Simulation summary

Calculations on LuNi2B2C [I4/mmm, tetragonal] with DFT (PBEsol) (remark: doubtful: it includes the strain energy of another functional's geometry) yield a formation energy of -0.55 eV/atom.

Calculations on neutral Va(Cs) (next to 2 Br, 4 Cl, 4 Cs, 2 I and 2 Rb) in Cs3Rb3Cl3IBr2 [Cmm2, orthorhombic] (36-atom supercell, referenced to the pure elements) with DFT (PBEsol) yield an E_f of 3.98 eV.

Calculations on Au [Fm-3m] with DFT (PBEsol) (remark: doubtful: the k-mesh, or the interpolation on it, may be too coarse) yield a near-Fermi-level density of states (DOS, window half-width ≈ 0.4 eV) of 0.259 states/eV per atom.

Experimentally, Co (Fm-3m) has a mean surface energy of 2.282 J/m² (high temperature, near melting point). Calculations on the (111) surface of Co [Fm-3m] (10.2 Å film) with DFT (PBEsol) (remark: doubtful: it includes the strain energy of another functional's geometry) yield a surface energy σ of 2.46 J/m².

With PBE+D3(BJ), we obtain for the (100) surface of In2AlAs3 [Imm2] (6.3 Å film) an electron affinity of 4.63 eV.

With RPBE, we obtain for the (110) surface of marcasite FeTe2 (thickness t = 11.9 Å) (remark: doubtful) a near-Fermi-level density of states (DOS, window half-width ≈ 0.2 eV) of 0.841 states/eV per atom.

Calculations on Bi4SSe3Te2 [C2/m, monoclinic] with PBE+D3(BJ) yield a formation energy of -0.36 eV/atom.

Calculations on Sn substituting for In (next to 4 P) in In2Ga2P3Bi [Cm] (12.5% Sn) with DFT (PBEsol) yield a lattice parameter a of 14.12 Å, a unit-cell parameter b of 3.990 Å, a cell length c of 7.318 Å, an average nearest-neighbor distance at the 4-coordinate dopant site of 2.718 Å and a change in average atomic volume of 0.223 %.

Calculations on the (100) surface of Ni2AlAs [Pmn21, orthorhombic] (thickness t = 10.6 Å) with DFT (PBE) yield a vacuum work function of 4.70 eV.

With DFT (PBEsol), we obtain for Ti2SnSiO8 [I-4m2] a formation energy of -2.45 eV/atom.

Calculations on Co3Pd [Imm2, orthorhombic] with MEAM (force field) (remark: without LO-TO splitting) yield a highest optical phonon frequency at Γ of 327 cm⁻¹.

Calculations on neutral Va(Al) (site 2 of 2) in GaAl2B2As5 [Imm2, orthorhombic] (50-atom supercell) with DFT (PBEsol) yield a mean outward displacement of first-shell atoms from the defect site of -0.315 Å and a maximum host-atom displacement of 0.420 Å.

Experimentally, Mg0.5Zn0.5O (alloy, P63mc) has a band gap of 4.5 eV (film). Calculations on the (110) surface of ordered Mg0.5Zn0.5O [P4/mmm, tetragonal] (thickness t = 8.4 Å) with DFT (PBEsol) yield a calculated minimum direct band gap of 2.758 eV.

With PBE+D3(BJ), we obtain for the (010) surface of ordered Sb2Se0.5Te2.5 [Cm, monoclinic] (thickness t = 4.2 Å) an electron affinity of 3.35 eV.

Calculations on the (110) surface of TiPd2Zn [P4/mmm, tetragonal] (thickness t = 6.8 Å) with DFT (PBEsol) yield a mean distance to the closest neighbouring atom of 2.614 Å, a height difference between the highest and lowest nuclei in the film of 4.779 Å and a smallest interatomic separation of 2.552 Å.

Calculations on B(C) in CaCN2 [R-3m, rhombohedral] (1-in-8 replacement) with DFT (PBE) yield a calculated largest energy gap near the Fermi level of 3.430 eV and a calculated HOMO-LUMO energy gap ΔEHL of 0.000 eV.